Calculated properties

As measured, Bi12GeO20 (I23) has a volume of 15.82 Å³/atom (diffraction). According to DFT-PBE, Bi12GeO20 (I23) has a mean atomic volume of 16.7 A^3/atom.
Measurements on MgS (Fm-3m) find a zone-centre LO phonon of 430 cm⁻¹ (NaCl type). At the r²SCAN+rVV10 level, rock-salt magnesium sulfide (Fm-3m, No. 225) shows a frequency of the highest optical mode at Γ with LO–TO splitting of 411 1/cm and a zone-center LO phonon frequency of 411 1/cm.
Experiment gives CdS (F-43m) a = 5.818 Å. At the DFT-PBEsol level, zinc-blende cadmium sulfide (F-43m, No. 216) shows a cell parameter a of 5.824 Å.
At the DFT-PBE level, monoclinic tantalum trichloride (TaCl3) (C2/m, No. 12) shows a net spin moment of 0.00 μB per atom.